First-principles data

SevenNet-0 (machine-learned potential) gives PbSiC3 (#160) (remark: doubtful: it includes the strain energy of another functional's geometry) an E_f of 1.19 eV atom⁻¹.
DFT (PBEsol) gives Co2Ni3Pd3 (P2/m) (-1% uniaxial strain along [010]) a N(E) within ~0.2 eV of EF of 1.148 states/eV per atom, a spin polarization ratio near the Fermi energy of -68.29 %, a maximum local spin moment of 1.837 μ_B, an E(ε) − E(0) of 0.924 meV atom⁻¹ and a uniaxial stress (tension positive) of -2.595 GPa.
rVV10 gives Ge4H8N2S2 (#15) an E_f of 0.09 eV atom⁻¹.
DFT (PBEsol) gives AlCu2Ti (#194) (+1.5% biaxial strain in the (0001) plane) a calculated VBM–CBM gap of 0.00 eV.
DFT-LDA gives SrBa2In3AsSb2 (#38) a calculated VBM–CBM gap of 0.00 eV.
r2SCAN+D3(BJ) predicts that SiPH6F (R3m) has a calculated VBM–CBM gap of 5.30 eV.
evGW@r2SCAN gives GaAlBP3 (Cm) a calculated VBM–CBM gap of 1.87 eV.
HSE06+D3 gives 3R-WS2 (#160) (+3% shear strain between [1-100] and [11-20]) (remark: doubtful) an electron effective mass of 0.54 m₀.
MGGAC gives Co6N (#162) (spins alternating (0001) planes) a N(E) within ~0.2 eV of EF of 0.753 states/eV per atom and a maximum local spin moment of 1.563 μ_B.
DFT (PBEsol) gives Nb3SbC (#63) an E_f of -0.47 eV atom⁻¹.
GFN1-xTB (tight binding) gives SbB4N5 (#82) a directionally averaged hole effective mass (harmonic mean) of 7.925 m₀.
MACE-MPA-0 (machine-learned potential) predicts that CoCuNi6 (#123) has an incompressibility of 203 GPa.
DFT (PBEsol) gives GaMn3 (#225) (remark: not the ground state) an E_f of -0.02 eV atom⁻¹.
HSE06 hybrid DFT gives Mn2Fe5Pd3 (P2/m) (remark: doubtful) an E_f of -0.18 eV atom⁻¹.
PET-OMat-S (machine-learned potential) gives NiCoIr2Si2 (#156) an incompressibility of 238 GPa.
PET-OMat-S (machine-learned potential) gives Sn2Ge5Si (#25) an E_f of 0.06 eV atom⁻¹.
r2SCAN meta-GGA predicts that NaTl2TaSe4 (I-42m) has an electron effective mass of 0.69 m₀.
WC predicts that RuZr2N (Immm) has a N(E) within ~0.2 eV of EF of 0.970 states/eV per atom and an average Fermi velocity of 2.527 10⁵ m/s.
r2SCAN meta-GGA gives Lu2Pt3Pd3 (Pmmm) a theoretical density of 15.59 g/cm³, an average distance from each atom to its closest neighbor of 2.857 Å, an a-axis lattice constant of 4.021 Å, a unit-cell parameter b of 4.060 Å, a lattice parameter c of 8.182 Å and an average of the 12 shortest interatomic distances from the Lu site of 2.869 Å.
DFT (PBEsol) gives a 2D sheet of Ge2SeTe (-0.75% biaxial strain in its plane) a lowest q = 0 optical phonon frequency ν_opt (minus sign if imaginary) of 60.20 cm^-1.
HSE06 hybrid DFT gives ZnBe2BaB2O6F2 (#147) (at 2 GPa) a cell volume per atom of 9.9 Å³/atom.
PET-MAD-S 1.6 (machine-learned potential) predicts that FeSi2 (Cmce) (+1.5% biaxial strain in the (100) plane) has a cell volume per atom of 12.4 Å³/atom. As measured, unstrained FeSi2 (Cmce) has a volume of 12.54 Å³/atom (diffraction).
SevenNet-l3i5 (machine-learned potential) predicts that CoPbC2O6 (#166) has an incompressibility of 83 GPa.
r2SCAN meta-GGA gives Cr5Ta3 (#123) (on the lattice of V3Cr5) an average distance from each atom to its closest neighbor of 2.447 Å and an average of the 8 shortest interatomic distances from the Ta site of 2.530 Å.
rev-vdW-DF2 gives MoO3-II (P21/m) a cell volume per atom of 12.8 Å³/atom. When MoO3 (Pnma) is measured, the volume is 12.69 Å³/atom (diffraction).
HSE06 hybrid DFT predicts that AgBSe2 (I-42d) (remark: doubtful) has a directionally averaged hole effective mass (harmonic mean) of 0.370 m₀.
r2SCAN meta-GGA gives Ni4CuCo3 (#123) a N(E) within ~0.2 eV of EF of 0.763 states/eV per atom, a spin polarization ratio near the Fermi energy of -59.30 % and a maximum local spin moment of 1.994 μ_B.
PBEsol+SOC predicts that C8H12Cl4N4O2V2 (P-1) (at 0.5 GPa) has a net spin moment of 0.06 μ_B/atom.
PET-MAD-S 1.6 (machine-learned potential) gives BeHg5S3Se3 (#156) an E_f of -0.31 eV atom⁻¹.
LAK predicts that ZrHfO6 (#6) (remark: doubtful: it includes the strain energy of another functional's geometry) has an E_f of -2.71 eV atom⁻¹.
HSE06 hybrid DFT predicts that ZnAu2PdY4 (#166) (+2% uniaxial strain along [11-20], other dimensions held) has a calculated VBM–CBM gap of 0.00 eV.
HSE06 hybrid DFT gives PtBa4 (#221) a N(E) within ~0.2 eV of EF of 0.754 states/eV per atom, a shear modulus (VRH average) of 10.15 GPa, a VRH Young's modulus of 25.36 GPa, a C11 of 30.09 GPa, a C12 of 10.26 GPa and a C44 of 10.31 GPa.